crystal, space group, system, expt., theory, remark, computed band gap [eV]
CaCdAsCl, "Pmm2, orthorhombic", external pressure of 1 GPa, -, r2SCAN meta-GGA, doubtful: the gap is so narrow that the bands may be crossed or inverted, 0.14
MoSe2, -, "sheet, -1% biaxial strain in its plane", -, HSE06@PBE, -, 2.02
GeSb2Te4, R-3m, -1% biaxial strain in the (0001) plane, -, WC, -, 0.00
Ge2SiN4, "R3m, rhombohedral", -, -, DFT (PBEsol), -, 1.90
ordered In0.5Ga0.5O, "P6_3/mmc, hexagonal", -, -, HSE06 hybrid DFT, -, 0.00
TaNbO5, "Pmm2, orthorhombic", applied [100]–[001] shear of +2.25%, -, DFT (PBE), -, 1.93
ordered Ga0.2Al0.8As, "I-4, tetragonal", lattice fixed to that of GaAl4P5, -, HSE06@PBE, -, 1.95
YCd3, "Fm-3m, cubic", external pressure of 3 GPa, -, rSCAN, -, 0.00
Ti2ZrO6, "Immm, orthorhombic", -, -, mBJ, -, 2.71
ZrSnSe4, "P-3m1, trigonal", ε_biax = +2% in the (0001) plane, -, PBE+D3(BJ), doubtful: the gap is so narrow that the bands may be crossed or inverted, 0.11
PbV2O6, "C2/m, monoclinic", ε_biax = +1% in the (001) plane, unstrained PbV2O6 (Pnma): band gap = 2.6 eV, DFT-LDA, -, 2.06
ordered InTe0.25Se0.25S0.5, -, ultrathin sheet, -, HSE06@PBE, -, 2.10
ordered Ti0.25Hf0.75O2, "C2/m, monoclinic", -, -, PBE0, -, 4.82
Li2SeO, "P6_3mc, hexagonal", -, -, DFT-LDA, -, 0.00
ordered Zr0.5Ti0.5Si, "Pmmm, orthorhombic", -, -, optB88-vdW, -, 0.00
ordered Ga0.75Al0.25N, "P-43m, cubic", -, "Ga0.75Al0.25N (alloy, P63mc): band gap = 3.95 eV (film, 106 nm, 300 K, spectroscopic ellipsometry)", r²SCAN+D3(BJ), -, 2.73
CaGa2, "P6_3/mmc, hexagonal", external pressure of 0.5 GPa, -, DFT (PBEsol), -, 0.00
zinc-blende BN, -, +2.4% uniaxial deformation along [110], "unstrained BN (cubic, F-43m): band gap = 6.0 eV (uncertainty 0.5 eV, X-ray emission spectra)", non-SCC DFTB (tight binding), -, 8.33
Co7Cu3, "P3m1, trigonal", -, -, DFT (PBE), -, 0.00
InGaAl2N4, Cm, "+2.4% uniaxial strain along [010], other dimensions held", -, DFT (PBEsol), -, 1.79
cubic perovskite KMgF3, "Pm-3m, cubic", ε_biax = +1.2% in the (001) plane, -, PBE0@PBE, -, 9.86
ordered AlP0.5Sb0.5, "P-4m2, tetragonal", +2.4% uniaxial deformation along [100], -, HSE06 hybrid DFT, -, 1.09
ordered CoGe0.5Si0.5, "P2_1, monoclinic", ε_biax = -1.6% in the (100) plane, -, DFT (PBE), -, 0.00
NbVO5, "Cm, monoclinic", "under biaxial strain of +3% in the (001) plane, other dimensions fixed", -, LAK, -, 2.08
MgO, Fm-3m, -, band gap = 7.83 eV, PBE+D4, -, 4.39
Si2CN4, "Aea2, orthorhombic", "under biaxial strain of +3.6% in the (001) plane, other dimensions fixed", -, PBE+D3(BJ), -, 4.11
AlB3As4, "Imm2, orthorhombic", -, -, vdW-DF-cx, -, 0.19
Ge3Br2I4, P-3m1, -2% biaxial strain in the (0001) plane, -, HSE06@PBE, -, 1.77
Te-I, -, ε_biax = -0.8% in the (0001) plane, unstrained Te (P3221): band gap = 0.33 eV, PBE+D3(BJ), -, 0.00
In3GaN4, Pm, +1.6% uniaxial strain along [010], -, DFT-LDA, -, 0.17
Sr2TiN2Br2, I4/mmm, at 10 GPa, -, HSE06 hybrid DFT, -, 1.05
ordered InTe0.5Se0.25S0.25, "P3m1, trigonal", ε_biax = +1.5% in the (0001) plane, -, vdW-DF-C09, doubtful: the gap is so narrow that the bands may be crossed or inverted, 0.04